formula  symmetry  system  method  remark  average volume per atom [Å^3/atom]  observed
MgY2Rh2  Immm  at 6 GPa  r2SCAN+SOC  -  19.7  -
ordered Ga<sub>0.5</sub>In<sub>0.5</sub>As<sub>0.25</sub>Sb<sub>0.75</sub>  R3m, #160  -  PBEsol  -  30.1  -
LaNiZnGa<sub>2</sub>  I-4m2, #119  -  r2SCAN  -  18.5  -
Rb<sub>2</sub>PdF<sub>2</sub>I<sub>2</sub>  Pmm2, #25  -  TM  -  29.9  -
Hg<sub>2</sub>Cd<sub>4</sub>SeTe<sub>5</sub>  P3m1, #156  -  GAM  -  37.7  -
Sn<sub>3</sub>Si<sub>4</sub>Ge<sub>7</sub>  R3m, #160  -  PET-MAD-S 1.6 (machine-learned potential)  -  24.5  -
Co<sub>2</sub>Ni<sub>3</sub>Ag  P4/mmm, #123  (001) biaxial strain, ε = -0.75%  r2SCAN  -  11.7  -
monoclinic AsFCl2  Cm  -  rVV10  -  24.8  -
YSc<sub>2</sub>AlN<sub>4</sub>  Pmmm, #47  -  HSE06  -  11.4  -
Ti3In  P4/mmm  -  SOGGA  -  17.5  -
ScAgSn  P6<sub>3</sub>mc, #186  -  MACE-MPA-0 (machine-learned potential)  -  22.1  ScAgSn (P-62m): volume = 20.94 Å³/atom (293 K, diffraction)
HfGeO4  I41/a  -  r2SCAN  -  10.3  volume = 10.34 Å³/atom (diffraction)
ordered Mg<sub>0.75</sub>Zn<sub>0.25</sub>S<sub>0.5</sub>Se<sub>0.5</sub>  R3m, #160  -  r2SCAN  -  23.6  -
ordered Mg<sub>0.5</sub>Cd<sub>0.5</sub>Te  R3m, #160  -  PBEsol  -  33.8  -
GaAl4AsSb4  R3m  -1.5% biaxial strain in the (0001) plane  HISS  -  27.1  -
TiCoGe  P-62m, #189  -3.6% uniaxial deformation along [11-20]  r2SCAN  -  13.3  -
Ta<sub>2</sub>O<sub>5</sub>  C2/m, #12  -  PBEsol  doubtful  17.9  Ta2O5 (Pmmm): volume = 12.73 Å³/atom (diffraction)
HgInGaTe4  I-4  -  r2SCAN  -  34.2  -
AgHg<sub>2</sub>AlS<sub>4</sub>  I-42m, #121  -  vdW-DF3-opt1  -  23.3  -
ordered GeS<sub>0.5</sub>Te<sub>0.5</sub>  Cm, #8  (100) biaxial strain, ε = +1.5%  SevenNet-l3i5 (machine-learned potential)  doubtful: it relaxed to a cell whose proportions differ from the given one's by over 8%  25.3  -
RuPb2  I4/mcm  at 1.5 GPa  r2SCAN  -  21.5  -
BaPtSnGe<sub>2</sub>  I4mm, #107  -  AM05  -  22.9  -
GaCl<sub>2</sub>Br  C2/m, #12  at p = 1.5 GPa  rVV10  -  27.2  -
BaPd<sub>2</sub>Al<sub>3</sub>  P6/mmm, #191  -  r2SCAN  -  20.1  -
Ti<sub>3</sub>Mo<sub>3</sub>C<sub>4</sub>N<sub>2</sub>  P4mm, #99  -  r2SCAN  -  10.1  -
PdCoO<sub>2</sub> delafossite  -  (10-10) biaxial strain, ε = -0.8%  optB88-vdW  -  10.5  -
K<sub>2</sub>SiCl<sub>6</sub>  Fm-3m, #225  -  WC  -  24.7  -
ZnTe  F-43m, #216  -1.2% uniaxial deformation along [001]  LDA  -  26.6  unstrained ZnTe (F-43m): volume = 28.22 Å³/atom (diffraction)
Sc<sub>6</sub>BiSbPS<sub>3</sub>  C2, #5  -  r2SCAN  -  20.7  -
KLaS2  R-3m  -  PBEsol+D3  -  28.0  volume = 28.79 Å³/atom (300 K, diffraction)
V<sub>2</sub>W<sub>3</sub>C<sub>2</sub>N<sub>3</sub>  P-6m2, #187  -  r2SCAN  -  9.7  -
Sr3AsFBr2  P4/mmm  -  HSE06  -  32.7  -